First-principles data

Y$_3$PtAg$_2$ intermetallic (P-3m1, no. 164) by r2SCAN → V/N 22.7 Å^3/atom
RbAu4Bi4 (P42/nmc) by Meep, on r2SCAN → 248 nm extinction ratio as a wire-grid polarizer 18.0 dB, transmittance of the wire-grid polariser at a wavelength of 248 nm 44 %
thallium gallium telluride (I4/mcm, no. 140) by an optimally tuned hybrid (PBE-based) → SR exact-exchange weight from optimal tuning 25.6 %, second central moment of the Wannier function used in the tuning procedure 5.73 Å²
calcium tin oxide Ca$_3$Sn$_2$O$_7$ (Cmc2$_1$, no. 36) by r2SCAN → V/N 13.0 Å^3/atom
Li8PbO6 (R-3) by r2SCAN → heat of formation -1.85 eV atom⁻¹
Ra3Sc4O9 (R-3m) by HSE06 → calculated VBM–CBM gap 5.12 eV
tantalum nitride Ta$_5$N$_6$ (P6$_3$/mcm, no. 193) by r2SCAN, Reuss's bound at 300 K → bulk modulus in the Reuss approximation at T = 300 K from the r2SCAN meta-GGA 299.7 GPa [lab value: bulk modulus = 287 GPa (powder, synchrotron XRD in a diamond anvil cell to 41 GPa)]
CrTiNbO6 (P42nm) by Meep, on r2SCAN+U with the gap of HSE06 → 365 nm extinction ratio as a wire-grid polarizer 0.8 dB, transmittance of the wire-grid polariser at a wavelength of 365 nm 96 %
lead copper oxide PbCu$_2$O$_2$ (C2/c, no. 15) by r2SCAN+rVV10 → bulk modulus B$_0$ 64 GPa
zirconium lead carbide Zr$_2$PbC (P6$_3$/mmc, no. 194) by Ziman's formula (on r2SCAN's electron-phonon coupling, with PBEsol's spin-orbit correction) → temperature coefficient of the phonon-limited resistivity at 300 K 0.381 % per K
FeCo6Al5 (P-3m1) by r2SCAN → V/N 11.4 Å^3/atom
gamma-magnesium orthogermanate by DD-RSH-CAM with spin-orbit coupling → calculated VBM–CBM gap 7.20 eV [lab value: Mg2GeO4 (spinel, Fd-3m): optical gap = 5.1 eV (film, spectroscopic ellipsometry)]
Ti$_4$V$_3$ intermetallic (P2$_1$/m, no. 11), (11-1) surface plane by r2SCAN → E$_{vac}$ − E$_F$ 3.51 eV
chromium vanadium sulfide CrV$_2$S$_4$ (C2/m, no. 12) by r2SCAN → density ρ 4.08 g/cm³, ΔE vs. competing phases 16 meV per atom, atomization energy per atom 4.73 eV atom⁻¹, Fermi-level density of states 0.03 per eV per atom
yttrium scandium nitride Y$_2$ScN$_3$ (P-3m1, no. 164), start: r²SCAN, carriers: electrons by G0W0@r2SCAN → minimum eigenvalue of the G0W0 electron effective mass tensor 0.24 mₑ, electron effective mass m* from one-shot GW along the axis of largest mass 0.25 mₑ, m*$_{DOS}$ (electrons, G0W0) 0.67 mₑ, assured DOS mass m$_d$* for electrons from G₀W₀ 0.67 mₑ, electron complexity factor (G0W0) 4.6, assured electron Fermi-surface complexity factor N$_v$*K* at the G₀W₀ level 4.6
indium titanium oxide In$_2$Ti$_2$O$_7$ (Fd-3m, no. 227), (100) surface plane by r2SCAN (remark: perhaps lowered by a distortion) → surface energy γ 1.07 J/m2
gold indium telluride AuInTe$_2$ (C2/c, no. 15) by DD-RSH-CAM with spin-orbit coupling → calculated VBM–CBM gap 1.37 eV
CdSiSb2 (I-42d) by AMSET without the carriers' screening of phonons (r2SCAN's bands fitted to HSE06's, with spin-orbit coupling) → μ$_p$ at 600 K from AMSET 300 cm²/Vs, maximum p-type power factor at 600 K from AMSET 37.8 μW/(cm K²), thermoelectric power from AMSET for 10¹⁹ holes/cm³ at 600 K 287 uV/K, maximum p-type thermoelectric figure of merit at 600 K (assumed κ$_L$) 0.97, hole drift mobility along the second-best axis at T = 600 K from AMSET 267 cm²/Vs, polar optical phonon scattering rate of holes in the pure crystal at 600 K 17.1 per ps
half-Heusler LiAlSi by derived from AMSET without the carriers' screening of phonons (r2SCAN's bands fitted to HSE06's, with spin-orbit coupling), and from the phonons' Boltzmann equation (r2SCAN) → ZT_max (n-type, T = 600 K, κ$_{ph}$ scaled from 300 K) 0.214
Pd$_6$SnBi$_2$ intermetallic (I4mm, no. 107) by r2SCAN+rVV10 → shear modulus 31 GPa, Young modulus 86 GPa
ordered Hg$_{0.25}$Zn$_{0.75}$Se (Pmn2$_1$, no. 31) by HSEsol → electronic contribution to the dielectric constant 6.73, lowest Γ-point optical vibrational wavenumber 34 1/cm, highest Γ-point phonon frequency including LO–TO splitting 248 1/cm
rhombohedral dysprosium oxyfluoride by r2SCANh → density ρ 8.44 g/cm³, ΔE vs. competing phases -36 meV per atom [lab value: DyOF (phase not stated): density = 8.18 g/cm³]
ordered In$_{1.5}$Ga$_{0.5}$TiO$_5$ (P2$_1$, no. 4), gap: G0W0, wavelength: 248, period: 100, width: 30, height: 150 by r2SCAN+U with the gap of G0W0@r2SCAN, with independent particles → thin-film refractive index (n) at λ = 248 nm 3.02, optical constant k of the film at 248 nm 0.54
copper zinc silicon selenide (Pmn2$_1$, no. 31), gap: own, wavelength: 589, thickness: 500 by r2SCAN → calculated absorption onset relative to the band gap 0.24 eV, calculated E$_P$ at the smallest direct gap 1.27 eV, refractive index n (λ = 589 nm) 2.97, double refraction for 589 nm light 0.186
AgHg$_2$BSe$_4$ (I-4, no. 82), (103) surface plane by r2SCAN → surface energy γ 0.24 J/m2
CuMgO₂ (Cmme) by r2SCAN → bulk modulus B$_0$ 161 GPa
Zn3GaO4 (I-42m) by phonons alone in r2SCAN, at 300 K → r2SCAN electron mean free path at 300 K, including any spin-orbit correction 14.9 nm, electron-phonon resistivity ρ$_e$-ph at T = 300 K 18.56 μΩ cm
VWNi$_6$ intermetallic (P4/mmm, no. 123) by r2SCAN (remark: the magnetic order is undecided) → magnetization M 0.02 μB per atom
V$_5$Cr intermetallic (Cmmm, no. 65) by r2SCAN → heat of formation 0.02 eV atom⁻¹
Ca3Mg2In (P-3m1) by r2SCAN → spectral bandwidth of optical hyperbolicity 0.00 eV, C*$_{ab}$ 1, lightness L* 83, a* value -1, color coordinate b* 0.0, lowest plasma energy E$_p$ over electric-field directions 3.86 eV
ordered InSb$_{0.875}$As$_{0.125}$ (F-43m, no. 216) by Boltzmann equation in r2SCAN (remark: without scattering by electrons; metallic, and in good metals electrons carry most of the heat; the lattice part leaves out scattering by electrons, so may be too high) → r2SCAN Boltzmann-transport lattice thermal conductivity anisotropy (highest/lowest direction) at 300 K 1.00, lattice thermal conductivity along the least conductive direction at 300 K (BTE, r2SCAN) 12.25 W/(m K), κ$_l$,avg (300 K, phonon BTE, r2SCAN) 12.25 W/(m K), mean phonon thermal conductivity κ$_{ph}$ at 300 K and 20 nm grain size calculated with the r2SCAN functional 2.17 W/(m K)
calcium indium sulfide Ca$_2$In$_2$S$_5$ (P-3m1, no. 164) by optB86b-vdW → heat of formation -1.33 eV atom⁻¹